3R-TaS2: calculated and measured properties

Lattice constant a
- calculated, PBE+D3(BJ): 3.3 Å
- calculated, r²SCAN+D3(BJ): 3.321 Å
- experiment: 3.32 Å (3-layer polytype, powder X-ray diffraction)

Lattice constant c
- calculated, r²SCAN+D3(BJ): 18.3 Å
- calculated, PBE+D3(BJ): 17.86 Å
- experiment: 17.9 Å (3R)